Simulation summary

At the r2SCAN meta-GGA level, trigonal CaINSr [#164] (-1.5% (0001) biaxial strain) shows a unit cell dimension a of 3.847 Å, a unit-cell edge length c of 15.14 Å, a calculated density of 4.595 g cm⁻³, a mean nearest-neighbour (NN) spacing of 2.740 Å, a minimum distance from Sr to its nearest neighbors of 2.599 Å and a distance from strontium to the furthest atom in its first coordination sphere of 2.599 Å.

According to SevenNet-l3i5 (machine-learned potential), tetragonal Cl$_{6}$Rb$_{2}$Te [#87] has a cell volume per atom of 33.0 Å³ per atom. In experiments on Cl6Rb2Te (Fm-3m), the volume is 29.77 Å³/atom (diffraction).